Computed values

[PET-OMAD-S (machine-learned potential)] rhombohedral CaHfN2 [No. 166]: volume per atom = 12.7 Å3/atom
[SevenNet-0 (machine-learned potential)] rhombohedral In4BSb5 [No. 160]: lowest optical phonon frequency at Γ (imaginary shown as negative) = 20.86 cm^-1
[r²SCAN] hexagonal RuB [No. 187], -2% (10-10) biaxial strain: volume per atom = 9.8 Å3/atom
[r²SCAN] orthorhombic TaRhAl [No. 74], in the unit cell of TaCuAl: average nearest-neighbor distance = 2.601 Å, avg. NN distance at the Rh site (6 neighbors) = 2.466 Å
[GGA-PBEsol] tetragonal Cd5S3Se2 [No. 119] (remark: without LO-TO splitting): highest Γ-point phonon frequency = 278 cm^-1
[HISS] tetragonal SnGe5 [No. 115]: volume per atom = 24.3 Å3/atom
[GGA-PBEsol] rhombohedral Ga2Sc2AlN5 [No. 160], P = 9 GPa (remark: without LO-TO splitting): highest Γ-point phonon frequency = 741 cm^-1
[HISS] hexagonal SnGe [No. 187]: lowest optical phonon frequency at Γ (imaginary shown as negative) = 41.11 cm^-1
[r²SCAN+D4] rhombohedral Zn2Ga3AlO8 [No. 166], under biaxial strain of +3% in the (0001) plane, other dimensions fixed: mean electronic dielectric constant ε∞ = 3.808, orientationally averaged refractive index in the long-wavelength limit = 1.951, signed birefringence (nε − nω) = -0.042
[HSE] Pd2CuGa [P4/mmm]: computed bandgap energy = 0.00 eV
[GGA-PBEsol] Sc2ZrRu3Si3 [Amm2]: lowest optical phonon frequency at Γ (imaginary shown as negative) = 143.6 cm^-1, dimensionless electron–phonon coupling λel-ph = 0.372, mean free path le of conduction electrons at 300 K = 4.561 nm
[TM] orthorhombic SrBr2 [No. 62]: volume per atom = 34.0 Å3/atom [expt.: volume = 37.65 Å³/atom (diffraction)]